Calculated properties

DFT-PBEsol gives LaZn5 (space group P6/mmm) (-2.4% biaxial strain in the (0001) plane) a strain along the (0001) plane normal of 1.722 %. DFT-PBE predicts that SiGe (space group I-4m2, tetragonal) has a V/N of 17.3 Å³ per atom. LDA+SOC predicts that Ge4SSe2Te (space group Pm) (+2% biaxial strain in the (001) plane, other dimensions held) has an effective mass of electrons of 0.22 mₑ. DFT-PBEsol gives a sheet of Sb2Se2Te (remark: doubtful) an IP of 4.94 eV. DFT-PBEsol gives Zr3Hg (space group Pm-3n, cubic) a density ρ of 9.339 g/cm3, an average nearest-neighbor distance of 2.844 Å, a lattice parameter a of 5.525 Å and an average Hg-site bond length (12 nearest neighbors) of 3.089 Å. As measured, Zr3Hg (Pm-3n) has a = 5.558 Å (cubic, X-ray diffraction). DFT-PBE predicts that Ni2Co21B6 (space group Fm-3m, cubic) has a V/N of 9.7 Å³ per atom. DFT (LDA) predicts that In4Se3S (space group P3m1, trigonal) (P3m1 site ordering, fraction of unlike pairs = 0%) (remark: doubtful: it includes the strain energy of another functional's geometry) has an energy measured from that of the P3m1 ordering with an unlike-pair fraction of 17% of -0.270 meV/atom. DFT-PBE gives GaInAsSb (space group Pmm2) a V/N of 29.9 Å³ per atom. DFT-PBE predicts that B2 TiCu (space group Pm-3m) has a V/N of 14.7 Å³ per atom. In the lab, TiCu (P4/mmm) shows a volume of 14.08 Å³/atom (diffraction). DFT (LDA) predicts that CdPbS2 (space group P-4m2, tetragonal) (lattice parameters set to CdHgS2 values) has an average nearest-neighbor distance of 2.451 Å and an average Pb-site bond length (4 nearest neighbors) of 2.644 Å. r2SCAN+D3(BJ) predicts that HfZr3O8 (space group P-4m2, tetragonal) has a calculated bandgap energy of 4.71 eV. PBE+rVV10L predicts that CdZnPt2F12 (space group P-1) (-4.5% biaxial strain in the (001) plane) (remark: doubtful) has an effective mass of electrons of 2.54 mₑ. non-SCC DFTB (tight binding) predicts that high quartz (SiO2) ((10-10) biaxial strain, ε = +3%) has a ΔE vs. the undeformed cell of 15.63 meV/atom and an average in-plane normal stress (+ tensile, − compressive) of 6.392 GPa. MACE-MPA-0+D3(BJ) (machine-learned potential) predicts that KNbSe3 (space group R3m, rhombohedral) has a softest optical mode frequency at q = 0 (negative if unstable) of 33.63 1/cm. DFT-PBEsol predicts that Ag5CuSn2 (space group Pm, monoclinic) (uniaxial [010] strain of +1%) has a V/N of 17.6 Å³ per atom. DFT-PBEsol gives Ba2HgO3 (space group C2/c) an average Hg-site bond length (4 nearest neighbors) of 2.248 Å. PET-OMat-S (machine-learned potential) predicts that InGa2AlP4 (space group P-4m2, tetragonal) has a V/N of 22.2 Å³ per atom. DFT (LDA) gives Na6SbBi (space group P-6m2, hexagonal) (uniaxial [0001] strain of -1%) a calculated lowest direct bandgap of 0.187 eV. DFT-PBE predicts that hcp Y (space group P63/mmc) has a mean density of states in a window of roughly ±0.2 eV centred on EF of 1.987 states/eV per atom and a ⟨vF⟩ of 2.692 10⁵ m/s. DFT-PBEsol gives Sc2Ni2Sn (space group P4/mbm, tetragonal) a mean density of states in a window of roughly ±0.2 eV centred on EF of 0.705 states/eV per atom. DFT-PBEsol predicts that hexagonal close-packed Ru (at 4 GPa) has a lattice parameter a of 2.682 Å, a unit-cell parameter c of 4.228 Å, a density ρ of 12.75 g/cm3, an average nearest-neighbor distance of 2.620 Å and a min. NN distance for Ru of 2.620 Å. In experiments on Ru (P63/mmc) at ambient pressure, a = 2.704, c = 4.281 Å (293 K) and the density is 12370 kg/m³ (293 K). DFT-PBEsol gives Sn2GeSiO8 (space group P3m1, trigonal) a formation energy from the elements of -1.63 eV atom⁻¹. DFT-PBE predicts that stage-1 RbC8 (lattice parameters set to KC8 values) (remark: doubtful) has a mean density of states in a window of roughly ±0.4 eV centred on EF of 0.181 states/eV per atom. MS2 predicts that a sheet of TiZrSe2Te2 (lattice parameters set to HfZrSe2Te2 values) (remark: doubtful) has a WF of 4.92 eV.